formula, symmetry, method, V/N [Å^3/atom], experiment
teepleite (Na₂[B(OH)₄]Cl), -, r²SCAN+rVV10, 10.2, volume 10.64 Å³/atom (diffraction)
ZrTiO4, P2/c, r²SCAN+U, 10.6, -